Simulation summary

| Crystal | Space group | lab value | Theory | Computed band gap [eV] |
|---|---|---|---|---|
| AlGa₂N₃ | No. 156 | AlGa2N3 (alloy, P63mc): band gap = 4.09 eV (film, photoluminescence peak) | PBE+D3 | 2.5 |
| CdPbSe₂ | No. 8 | - | HSE06@PBE | 1.6 |